First-principles data

According to DFT-r2SCAN, Ga2NP (R3m) has a volume of 15.7 Å³/atom.

According to PET-OMat-S (machine-learned potential), Ta2W2CN3 (P3m1) has a volume of 10.8 Å³/atom.

According to DFT-PBEsol, CuZr2 (I4/mmm) has a volume of 18.7 Å³/atom. Measurements on it find a volume of 19.33 Å³/atom (diffraction).

At the SevenNet-l3i5 (machine-learned potential) level, AlGaN2 (P3m1) shows a volume of 11.2 Å³/atom.

At the DFT-PBEsol level, Cu3NbSe2S2 (Cmm2) shows a volume of 20.9 Å³/atom.

At the PET-OMAD-S (machine-learned potential) level, α-caesium lead bromide shows a volume of 40.5 Å³/atom. As measured, CsPbBr3 (Pm-3m) has a volume of 40.45 Å³/atom (diffraction).

At the DFT-PBE level, La2CdSi (Amm2) shows a volume of 28.9 Å³/atom.

At the PET-MAD-S 1.6 (machine-learned potential) level, MgHg4Te5 (I-4m2) shows a volume of 35.2 Å³/atom.

According to PET-OMat-S (machine-learned potential), SnNaP (P63mc) has a volume of 26.2 Å³/atom.

At the DFT-PBEsol level, SiGeO4 (F-43m) shows a volume of 18.9 Å³/atom.

According to PET-OMat-S (machine-learned potential), Si3Ge3N8 (Pm) has a volume of 11.6 Å³/atom.

According to DFT-PBE, zinc-blende cadmium(II) selenide (F-43m) has a volume of 29.9 Å³/atom. When CdSe (P63mc) is measured, the volume is 28.05 Å³/atom (diffraction).

At the DFT-PBEsol level, wurtzite zinc monoselenide (P63mc) shows a volume of 22.3 Å³/atom. In experiments on it, the volume is 22.39 Å³/atom (diffraction).

According to DFT-PBE, Ga2Te5 (I4/m) has a volume of 33.3 Å³/atom.

At the DFT (LDA) level, Na4OBr2 (I4/mmm) shows a volume of 20.0 Å³/atom. When it is measured, the volume is 21.77 Å³/atom (diffraction).

At the PBE+D3(BJ) level, titanium(III) bromide (TiBr3) (R-3) shows a volume of 26.5 Å³/atom. As measured, it has a volume of 28.21 Å³/atom (diffraction).